First-principles data

Fe2Pt (C2/m, monoclinic) by r2SCAN → total magnetic moment per atom 2.05 μB per atom
UCo2Ni2Sn (Imm2, orthorhombic), (100)-plane biaxial strain: +1.2% by PBEsol → d_max from Sn to its first coordination shell 3.010 Å, strain component in the direction normal to (100) -1.279 %
Cd3HgS2Te2 (Pmm2, orthorhombic) by r2SCAN → transverse acoustic velocity v_T in polycrystalline form 1.558 km s⁻¹, Θ_D (elastic) 167.9 K
MnCu4Hg5 (P4/mmm, tetragonal) by PET-OMat-S (machine-learned potential) → bulk modulus B 86 GPa
ZrRuCoAl (F-43m, cubic), lattice parameters set to ZrRuCoGa values by HSEsol (remark: doubtful) → computed E_g 0.63 eV
La2Al4Si4ON (P4/mmm) by MACE-MPA-0 (machine-learned potential) (remark: doubtful: it relaxed to a cell whose proportions differ from the given one's by over 8%; without LO-TO splitting) → ω_max(Γ) 1273 1/cm
CaCuAl4Ge2 (R-3m) by PBEsol → V/N 19.0 Å³ per atom
SnZrSSe3 (P2_1/m, monoclinic) by r²SCAN+D3(BJ) → m_e* 0.80 m₀
Cs2HgTe2 (C2/m, monoclinic) by mTASK → reciprocal of the direction-averaged inverse hole effective mass 0.793 m₀
TiMo15 (Pm-3m, cubic) by LDA (remark: doubtful) → density of states within about 0.4 eV of the Fermi energy 0.554 states/eV per atom
Mg3Cu2Zn2P4 (P-3m1, trigonal) by PET-MAD-S 1.6 (machine-learned potential) (remark: without LO-TO splitting) → ω_max(Γ) 331 1/cm
SrB2S4 (I4/m, tetragonal) by PET-MAD-S 1.6 (machine-learned potential) → V/N 19.6 Å³ per atom; vs experiment: SrB2S4 (R-3): volume = 21.93 Å³/atom (diffraction)
Ag7Ga (Fmmm, orthorhombic) by PBEsol → bulk modulus B 116 GPa
MoMnAs (F-43m) by AM05 → computed E_g 0.00 eV
BNH2 (P43212), at 0.5 GPa by r²SCAN+D3(BJ) → lowest Γ-point phonon frequency excluding acoustic modes (imaginary reported as negative) 54.87 1/cm
AgCu2PTe4 (I-42m, tetragonal) by PBE0 (remark: doubtful) → computed smallest direct gap 1.460 eV
PdPtNi2Si4 (P1), P1 order with 33% unlike pairs by BEEF-vdW → density of states within about 0.4 eV of the Fermi energy 0.310 states/eV per atom
PtTe2 (P6_3/mmc, hexagonal) by v2-sregTM → density of states within about 0.2 eV of the Fermi energy 0.442 states/eV per atom
SrCa2Ni9 (R-3m, rhombohedral) by WC (remark: doubtful: the average over energy may be far from the value at the Fermi level itself, and can even change the other way) → density of states within about 0.4 eV of the Fermi energy 1.138 states/eV per atom
LaPdCuZn (R3m, rhombohedral), (0001)-plane biaxial strain: -1% by PBEsol → density of states within about 0.2 eV of the Fermi energy 0.606 states/eV per atom, average Fermi velocity 4.888 10⁵ m/s, energy relative to the unstrained structure 1.882 meV/atom, average in-plane normal stress (+ tensile, − compressive) -1.478 GPa
Ti2TaNbNi2Al10 (I4/mmm, tetragonal) by PBEsol → enthalpy of formation -0.28 eV per atom
In5N2P2Sb (I-4m2) by HSE06 (remark: doubtful: it includes the strain energy of another functional's geometry) → enthalpy of formation 0.07 eV per atom
RbBrF6 (R-3m) by HSE06 → computed smallest direct gap 5.140 eV
Cd2Pb2SSe2Te (Amm2) by B1WC → computed E_g 1.57 eV